{"formula": "MgVO3", "sg": "Cmcm", "case": "-3% uniaxial strain along [001]", "xc": "HISS", "volume per atom [A^3/atom]": 13, "experiment": "unstrained MgVO3 (Cmmm): volume = 13.88 Å³/atom (diffraction)"}
{"formula": "Er2In2S", "sg": "R-3m", "xc": "PBEsol", "near-Fermi-level density of states (DOS, window half-width ≈ 0.2 eV) [states/eV per atom]": 3.175, "degree of spin polarisation around EF [%]": -79.97, "largest atomic spin magnetic moment [μ_B]": 2.440}